Simulation summary

211 MAX phase vanadium aluminum carbide, +2.25% biaxial strain in the (10-10) plane, other dimensions held by r2SCAN => average DOS within approximately ±0.2 eV of the Fermi level 0.582 states/eV per atom, strain energy 15.91 meV per atom, mean in-plane stress σ∥ (positive = tensile) 9.126 GPa
La2Au6Al (P-3m1, no. 164) by r2SCAN+rVV10+SOC => average volume per atom 21.1 Å³/atom
LiLa2AuO2Se2 (P-4m2) by evGW0@r2SCAN => calculated direct band gap 2.547 eV
Ba3NbFe2S9 (P-3m1, no. 164) by PBEsol => average volume per atom 20.7 Å³/atom
inverse Heusler Fe2CoSi, +3% biaxial strain in the (001) plane by PBEsol => average volume per atom 10.9 Å³/atom
Ti4InPbN2 (P-6m2) by r2SCAN+rVV10 => average DOS within approximately ±0.2 eV of the Fermi level 0.634 states/eV per atom
SrPbHf2O6 (Pmma, no. 51), Pmma order with 33% unlike pairs by r2SCAN => average volume per atom 13.7 Å³/atom
PtCoAl (P-62m, no. 189) by EAM (force field) => B0 151 GPa
B2Sb4N3P3 (P3m1, no. 156) by HSE06 => average DOS within approximately ±0.4 eV of the Fermi level 0.229 states/eV per atom
NbWMoSe6 (P3m1, no. 156) by LDA => calculated Eg 0.00 eV
LaCr2Si2 (I4/mmm, no. 139) by PBEsol (remark: not the ground state) => enthalpy of formation -0.33 eV atom⁻¹
Zr6WPd (I4/mmm, no. 139), on the lattice of Nb6WPd by r2SCAN+D3(BJ)-ATM => average DOS within approximately ±0.2 eV of the Fermi level 1.117 states/eV per atom
Co4Pd3Fe2 (C2/m, no. 12) by PBEsol => magnetization M 1.48 μB/atom
Rh (Fm-3m), +1% biaxial strain in the (110) plane by TPSS => average volume per atom 13.9 Å³/atom [measured: unstrained Rh (Fm-3m): volume 13.75 Å³/atom (diffraction)]
Ir3Si2 (P-3m1, no. 164) by vdW-DF3-opt1 => average volume per atom 14.2 Å³/atom
SbInF6 (R-3), -2.25% biaxial strain in the (0001) plane by PBEsol => average volume per atom 16.6 Å³/atom
TaNb2Co8Al (R3m, no. 160), spins alternating (11-20) planes by WC => average DOS within approximately ±0.4 eV of the Fermi level 1.329 states/eV per atom, maximum spin magnetic moment on a single atom 0.010 μB
4H-ZnS (P63mc), +1.8% shear strain between [0001] and [1-100] by PBE0 => calculated direct band gap 3.920 eV [measured: unstrained ZnS (4H, P63mc): band gap 3.85 eV]
GeSiO4 (P-42_1m, no. 113), +0.8% biaxial strain in the (001) plane by AM05 => hole effective mass (harmonic mean over directions) 1.297 m_0
Gd3Pt2In3 (P-62m, no. 189) by SevenNet-0 (machine-learned potential) => average volume per atom 24.3 Å³/atom
BaSrRhGe (R3m), -3% biaxial strain in the (0001) plane by r2SCAN => lattice parameter a 4.214 angstrom, c lattice constant 26.11 angstrom, volumetric mass density 4.969 g cm⁻³, mean NN distance 2.847 angstrom, minimum first-shell coordination distance d_min of Ge 2.434 angstrom, maximum first-shell Ge–neighbour separation r_max 2.434 angstrom
PbHgSe2 (P4/mmm, no. 123) by PBEsol => average DOS within approximately ±0.2 eV of the Fermi level 0.319 states/eV per atom
NbRu4Al3 (Cmmm, no. 65) by PET-MAD-S 1.6 (machine-learned potential) => average volume per atom 14.0 Å³/atom
Sc8Ru6CoRh (Cmmm) by r2SCAN => average volume per atom 16.2 Å³/atom